Crystal & Space group & Case & Theory & Remark & Calculated bandgap [eV] & observed \\
\hline
tetragonal SnZr$_8$ (110) & I4/mmm & 13.6 Å thick film & HSE & - & 0.0 & - \\
tetragonal YLa$_4$Mg$_3$ (110) & P4/mmm & 10.9 Å thick film & HSE & - & 0.0 & - \\
hexagonal ordered Sr$_{0.5}$Ca$_{0.5}$Pt$_3$Ga$_2$ & P6/mmm & - & HSE12+SOC & - & 0.0 & - \\
monoclinic AgCaGe$_2$ & P2$_1$/m & - & HISS & - & 0.0 & - \\
cubic Al$_3$Cr$_2$ (001) & P4$_1$32 & 8.1 Å thick film & GGA-PBEsol & doubtful & 0.0 & - \\
monoclinic ordered WSe$_{0.5}$Te$_{1.5}$ & Cm & 2D sheet, number of layers: 2 & HSEsol & - & 1.3 & - \\
hexagonal ZrScS$_3$ & P-6c2 & - & HSE & - & 0.0 & - \\
FeCo2 & C2/m & - & HSEsol & - & 0.0 & - \\
monoclinic InPt$_2$Sr$_2$ (010) & C2/c & 11.9 Å thick film & HSE & - & 0.0 & - \\
tetragonal Al$_2$SiS & I-42d & - & HISS & - & 2.0 & - \\
monoclinic ordered Hf$_{0.5}$Ti$_{0.5}$NiSi$_{0.25}$Ge$_{0.75}$ & Cm & - & GGA-PBEsol & - & 0.6 & - \\
monoclinic TlCsTeSe$_2$ & C2/m & - & PBEsol+D3(BJ) & - & 0.0 & - \\
Cd3ZnS3Te & R3m & (11-20) surface, 8.3 Å film & GGA-PBEsol & - & 1.5 & - \\
monoclinic Co$_3$IrTe$_8$ & C2/m & 2D sheet, 1-layer slab & GGA-PBEsol & - & 0.0 & - \\
tetragonal AuNiPdTi (100) & I-4m2 & 7.7 Å thick film & r²SCAN & - & 0.0 & - \\
Cs2HgTe2 & Ibam & - & HSE & - & 2.2 & - \\
NiCuZnAl & P4mm & (110) surface, 6.1 Å film & HISS & - & 0.0 & - \\
orthorhombic La$_2$OSe$_2$ (110) & Cmc2$_1$ & 8.0 Å thick film & HSE & - & 2.9 & - \\
rhombohedral GeAs$_2$Te$_4$ & R-3m & - & DFT-LDA & doubtful: the gap is so narrow that the bands may be crossed or inverted & 0.1 & - \\
rhombohedral Sc$_3$CF$_3$ & R-3 & 2D sheet, number of layers: 2 & HSE06+D3(BJ) & - & 0.0 & - \\
monoclinic PtS$_2$Cl$_2$ & C2/m & 2D sheet, number of layers: 3 & GW (G₀W₀@r2SCAN) & - & 1.9 & - \\
tetragonal In$_2$Ag$_2$Ba & P4/nmm & - & GGA-PBEsol & - & 0.0 & - \\
monoclinic Y$_5$SiTe$_5$ & C2/m & - & HISS & - & 0.0 & - \\
tetragonal GaPtNb$_6$ (100) & I4/mmm & 11.9 Å thick film & HSE & - & 0.0 & - \\
MgZrPd2 & - & (110) film, about 9 Å thick, with Sn for the outermost Mg & MS1 & - & 0.0 & - \\
trigonal MoNb$_2$ZrN$_4$ & P3m1 & - & optPBE-vdW & - & 0.0 & - \\
tetragonal Pt$_3$Mo & I4/mmm & - & DFT-LDA & - & 0.0 & - \\
cubic AlRuNbMg (110) & F-43m & 8.8 Å thick film & HSE & - & 0.0 & - \\
TiRhZn & P-3m1 & - & r2SCAN+rVV10 & - & 0.0 & - \\
tetragonal GaCs$_2$H$_4$F & P4/mmm & - & AM05 & - & 1.0 & - \\
orthorhombic Nb$_2$BaO$_6$ (100) & Pbam & 6.1 Å thick film & GGA-PBEsol & - & 2.3 & bulk Nb2BaO6 (C2221): band gap = 3.84 eV (powder, diffuse reflectance) \\
rhombohedral Mo$_6$Ta (11-20) & R-3 & 5.9 Å thick film & r²SCAN & - & 0.0 & - \\